Computed values

According to SevenNet-l3i5 (machine-learned potential), CaPbNb2O6 (space group P4/mmm) has a formation energy of -2.3 eV/atom.
At the SevenNet-l3i5 (machine-learned potential) level, CaSb2TiS6 (space group R3) shows a formation energy of -0.9 eV/atom.
At the PBE+D3(BJ) level, ordered W0.5Mo0.5Se2 (space group P-3m1) shows a formation energy of -0.6 eV/atom.
At the DFT-PBE level, HfNb3N4 (space group Imm2) shows a formation energy of -1.4 eV/atom.
According to DFT-PBE, LiNbO3 (space group C2/m) (remark: doubtful: it includes the strain energy of another functional's geometry) has a formation energy of -2.6 eV/atom. In the lab, LiNbO3 (rhombohedral, R3c) shows a formation enthalpy of -1342 kJ/mol, or -2.782 eV/atom (powder, 298 K, oxide melt solution calorimetry with thermochemical cycle).
According to DFT-PBEsol, GaAlAsSb (space group R3m) has a formation energy of -0.2 eV/atom.
According to PET-MAD-S 1.6 (machine-learned potential), B12PbSi (space group P4/mmm) has a formation energy of 0.3 eV/atom.
According to DFT-PBEsol, Zr5AlSiC3 (space group R3m) has a formation energy of -0.8 eV/atom.
According to DFT-PBEsol, ordered Mg0.5Zn0.5O (space group P3m1) (P3m1 ordering, 17% unlike pairs) (remark: doubtful: it includes the strain energy of another functional's geometry) has a formation energy of -2.1 eV/atom.
At the rSCAN level, Sc3LaC (space group Pm-3m) shows a formation energy of -0.1 eV/atom.
At the DFT-PBE level, ScInN2 (space group P2/m) (remark: doubtful: it includes the strain energy of another functional's geometry) shows a formation energy of -0.7 eV/atom.
At the LAK level, NaIO2F2 (space group Cmcm) (remark: doubtful: it includes the strain energy of another functional's geometry) shows a formation energy of -1.7 eV/atom. In the lab, it shows a formation enthalpy of -848.7 kJ/mol, or -1.466 eV/atom (298 K, solution calorimetry).
According to DFT-r2SCAN, CrFeO3 (space group R32) (remark: doubtful: it includes the strain energy of another functional's geometry) has a formation energy of -2.0 eV/atom.
According to MACE-MPA-0 (machine-learned potential), ZrVMoSi6 (space group P2) has a formation energy of -0.4 eV/atom.
According to r²SCAN+rVV10, Ba3Pb3Nb4S16 (space group C2/m) (remark: doubtful: it includes the strain energy of another functional's geometry) has a formation energy of -1.3 eV/atom.
According to PET-OMAD-S (machine-learned potential), SrCaSbI (space group Pmmm) has a formation energy of -1.3 eV/atom.